formula  space group  case  observed  theory  remark  top optical phonon [cm⁻¹]
Y2TlCsSe4  P-6m2  -  -  DFT (PBEsol)  without LO-TO splitting  224
TiSn2S6  P-31m  -  -  rVV10  without LO-TO splitting  307
CdPb2I6  P-31m  at 3 GPa  -  rVV10  without LO-TO splitting  127
Al2VTi5C4  P-3m1  -  -  MACE-MPA-0 (machine-learned potential)  without LO-TO splitting  666
Pb5Se4Te  C2/m  +0.75% uniaxial strain along [001]  -  DFT (PBEsol)  without LO-TO splitting  134
MgGeSb2  I-42d  -  -  DFT (PBEsol)  without LO-TO splitting  254
CuSr6N  C2/m  on the lattice of Sr6AuN  -  PET-MAD-S 1.6 (machine-learned potential)  without LO-TO splitting  258
B2 AlRu  Pm-3m  +3% shear strain between [001] and [110]  -  optB88-vdW  without LO-TO splitting  316
Ga7Hf  Fm-3m  -  -  HSE06 hybrid DFT  without LO-TO splitting  194
Ni2Al  Cmc21  -  -  r2SCAN meta-GGA  without LO-TO splitting  369
Al3GaN4  P-4m2  +1% biaxial strain in the (100) plane  -  DFT (PBEsol)  without LO-TO splitting  800
La5In  P4/mmm  -  -  r2SCAN meta-GGA  without LO-TO splitting  108
Pb2PtCaO6  Cmmm  -  -  HSE06 hybrid DFT  without LO-TO splitting  654
ZnPb2SeTe2  I-4m2  -  -  r2SCAN meta-GGA  without LO-TO splitting  165
Sc8CuRuRh2  I4/mmm  -  -  PET-MAD-S 1.6 (machine-learned potential)  without LO-TO splitting  259
LuTeF  R-3m  -  -  DFT (PBEsol)  without LO-TO splitting  428
PbV2  I4/mmm  -  -  DFT (PBEsol)  without LO-TO splitting  261
PdIrGe4  P4/mmm  on the lattice of IrNiGe4  -  HSE06 hybrid DFT  without LO-TO splitting  256
Y3SiC  Pm-3m  on the lattice of Sc3SiC  -  SevenNet-l3i5 (machine-learned potential)  without LO-TO splitting  645
Au2AgZn  Cmmm  -  -  DFT (PBEsol)  without LO-TO splitting  193
In5As4Sb  I-4m2  +2.4% uniaxial strain along [001]  -  DFT (PBEsol)  without LO-TO splitting  217
Au4Si  I-42m  -4.5% uniaxial strain along [110]  -  HSE06 hybrid DFT  without LO-TO splitting  324
Cd4SSe3  Pmn21  at 6 GPa  -  Stillinger-Weber (force field)  without LO-TO splitting  376
antiperovskite CuCo3N  -  -  -  HSE06 hybrid DFT  without LO-TO splitting  683
Ti4S5Te3  P3m1  +1.2% uniaxial strain along [11-20]  -  rVV10  without LO-TO splitting  340
ZnCuCl3  Cmc2_1  -  -  r²SCAN+D3(BJ)  without LO-TO splitting  316
Ga3InTe2Se2  R3m  -1% biaxial strain in the (0001) plane  -  PET-OMat-S+D3(BJ) (machine-learned potential)  without LO-TO splitting  283
B2CS  I-42d  -  -  MACE-MPA-0 (machine-learned potential)  without LO-TO splitting  716
Sn2CdCaP4  I-4  -  -  r2SCAN meta-GGA  without LO-TO splitting  347
ZrPt2  Immm  -  -  r2SCAN meta-GGA  without LO-TO splitting  163
Sn3NO4F3  R3  at 2.5 GPa  -  r2SCAN meta-GGA  without LO-TO splitting  1363
calcite-type CdCO3  -  at 1.5 GPa  CdCO3 (R-3c) at ambient pressure: highest zone-centre phonon = 1393 cm⁻¹ (powder, Raman at ambient conditions)  DFT (PBEsol)  without LO-TO splitting  1399